DFT results

## orthorhombic Ti2NbHfO8 (Pmmm, #47)
rev-vdW-DF2 results
calculated band-gap energy: 0.00 eV

## orthorhombic TaYBa2F12 (C222, #21), -2% uniaxial strain along [010]
HSE06@PBE results
calculated band-gap energy: 7.37 eV

## monoclinic ordered Ba0.5Sr0.5TiO3 (Pm, #6)
GGA-PBE results
electron band mass: 0.78 m0

## alpha-GeTe (R3m)
HSE06 results
calculated E_g (direct): 0.733 eV

## monoclinic VCr3Li3O8 (C2/m, #12)
r²SCAN results
net magnetic moment μ: 0.13 μB per atom

## trigonal Hg5MgS3Se3 (P3m1, #156)
PET-MAD-S 1.6 (machine-learned potential) results
average volume per atom: 27.3 Å3/atom

## tetragonal ordered Li2TiSi0.5Ge0.5O5 (P-4m2, #115)
GGA-PBEsol results
unit cell dimension a: 6.517 angstrom
c lattice constant: 4.409 angstrom
ρ: 3.406 g/cc
average nearest-neighbor distance ⟨d_NN⟩: 1.776 angstrom
minimum distance from Li to its nearest neighbors: 2.040 angstrom
longest center-to-vertex distance in the Li coordination polyhedron: 2.044 angstrom

## orthorhombic ordered Ca0.5Sr0.5TiO3 (Pmm2, #25), +2.25% uniaxial strain along [100], other dimensions held
rigid-ion Morse (force field) results
remark: doubtful
ΔE vs. the undeformed cell: 4.635 meV/atom
applied uniaxial stress (σ > 0 for tension): 5.401 GPa

## alpha-tungsten monoboride (I4_1/amd, #141), -3% uniaxial strain along [001]
GGA-PBEsol results
D(E) averaged from about 0.2 eV below to about 0.2 eV above E_F: 0.301 states/eV per atom
ΔE vs. the undeformed cell: 15.53 meV/atom
applied uniaxial stress (σ > 0 for tension): -16.43 GPa

## orthorhombic ordered Ba0.5Sr0.5RuO3 (Pmma, #51), Pmma order with 33% unlike pairs
MACE-MPA-0 (machine-learned potential) results
formation energy from the elements: -1.88 eV per atom

## orthorhombic magnesium metasilicate (MgSiO3) (Ibam, #72)
PBE+D3(BJ) results
formation energy from the elements: -2.83 eV per atom
experimental value: MgSiO3 (Pbca): formation enthalpy = -1546 kJ/mol (298 K)

## smithsonite (zinc(II) carbonate), -2.4% uniaxial strain along [0001]
HSE06@PBE results
calculated E_g (direct): 6.919 eV

## C15 Al2Ca
r²SCAN results
D(E) averaged from about 0.2 eV below to about 0.2 eV above E_F: 0.426 states/eV per atom

## tetragonal SnCdAu2S4 (I-42m, #121)
GGA-PBEsol results
formation energy from the elements: -0.21 eV per atom

## defect chalcopyrite CdAl2S4 (I-4)
PET-OMAD-S+D3(BJ) (machine-learned potential) results
formation energy from the elements: -1.04 eV per atom

## TiAsCl (P3m1), -0.5% biaxial strain in the (0001) plane
PBEsol0 results
calculated band-gap energy: 1.75 eV

## trigonal Sn2AuPt (P-3m1, #164)
GGA-PBE results
D(E) averaged from about 0.2 eV below to about 0.2 eV above E_F: 0.470 states/eV per atom
Fermi velocity averaged over the Fermi surface: 7.280 10⁵ m/s

## rhombohedral ordered AgTa0.5Nb0.5O3 (R3, #146)
SevenNet-l3i5 (machine-learned potential) results
average volume per atom: 12.7 Å3/atom

## Ba3MgNb2O9 (P-3m1)
r²SCAN results
calculated band-gap energy: 3.30 eV

## ZnCdRh4O8 (F-43m)
MACE-MPA-0 (machine-learned potential) results
lowest optical phonon frequency at Γ (imaginary shown as negative): 118.5 cm-1

## rhombohedral Ti2TaN3 (R32, #155)
rSCAN results
calculated band-gap energy: 0.00 eV

## ZrSiTe (P4/nmm)
r²SCAN results
remark: doubtful: it relaxed to a cell whose proportions differ from the given one's by over 8%
average volume per atom: 23.1 Å3/atom
experimental value: volume = 21.66 Å³/atom (295 K, diffraction)

## Ti3SiSe8 (C2/m)
GGA-PBEsol results
average volume per atom: 20.6 Å3/atom

## SnHfSi2O8 (Imm2)
r²SCAN results
average volume per atom: 10.1 Å3/atom

## orthorhombic ordered Cd0.5Mg0.5S0.5Se0.5 (Pmm2, #25)
r²SCAN results
remark: doubtful: it includes the strain energy of another functional's geometry
formation energy from the elements: -1.16 eV per atom

## hexagonal AlNiZr (P-62m, #189), -3% biaxial strain in the (0001) plane
GGA-PBEsol results
average volume per atom: 15.5 Å3/atom

## cubic nickel (Ni) (Fm-3m, #225)
PET-OMat-S (machine-learned potential) results
average volume per atom: 10.8 Å3/atom
experimental value: volume = 10.94 Å³/atom (diffraction)

## Ag3Sb (Pm-3m)
LDA results
formation energy from the elements: 0.04 eV per atom
experimental value: Ag3Sb (Pmm2): formation enthalpy = 1.13 kJ/mol (powder, EMF of galvanic cells against temperature)

## cubic tetrairon mononitride (Fe4N) (Pm-3m, #221), spins ferromagnetic
PW91 results
remark: doubtful
average volume per atom: 10.9 Å3/atom
experimental value: Fe4N (P-43m): volume = 10.89 Å³/atom (diffraction)

## ordered GeS0.5Se0.5, 2D sheet, -1.2% biaxial strain in its plane
GGA-PBEsol results
calculated band-gap energy: 0.82 eV

## rhombohedral AlInTe3 (R-3, #148)
PET-OMAD-S (machine-learned potential) results
average volume per atom: 29.1 Å3/atom

## rhombohedral IrSr3LiO6 (R-3c, #167), -0.5% biaxial strain in the (0001) plane
GGA-PBEsol results
unit cell dimension a: 9.538 angstrom
c lattice constant: 11.12 angstrom
ρ: 6.342 g/cc
average nearest-neighbor distance ⟨d_NN⟩: 2.133 angstrom
minimum distance from Li to its nearest neighbors: 2.246 angstrom
longest center-to-vertex distance in the Li coordination polyhedron: 2.246 angstrom